DFT results

| Crystal | Symmetry | System | observed | Method | Remark | Result |
|---|---|---|---|---|---|---|
| Mg4AlSb (magnesium aluminum antimonide) | R-3m | Ag replacing Mg (10-fold site), substituted fraction x = 1/16 | - | r2SCAN meta-GGA | - | average DOS within approximately ±0.4 eV of the Fermi level 0.181 states/eV per atom |
| SnSSe | Cm | two-dimensional crystal, 2 monolayers | - | r2SCAN+D3(BJ) | doubtful | ionization potential (IP) 6.28 eV |
| Ge | - | substitutional N dopant, with 3.12% nitrogen | - | AM05 | - | calculated E_LUMO − E_HOMO 0.000 eV |
| Pb2Sn2Se3S | I4/mmm | - | - | DFT-LDA | - | cell volume per atom 26.0 Å^3/atom |
| GaAl2N3 (gallium aluminum nitride) | Cmc21 | (100) face, 4.7 Å thick film | GaAl2N3 (alloy, P63mc): band gap = 4.87 eV (film, optical transmittance and reflectance) | HSE06@PBE | - | calculated energy gap 3.04 eV |
| rutile TiO2 | - | neutral H interstitial, 24-atom supercell | - | r2SCAN meta-GGA | - | greatest distance moved by any host atom 0.241 Å |
| FeOCl | P2/c | Mn replacing Fe, substituted fraction x = 1/12 | - | rev-vdW-DF2 | - | substitution energy -1.09 eV |
| Y4O4TeSe | Cmmm | - | - | HSE06 hybrid DFT | - | calculated energy gap 2.35 eV |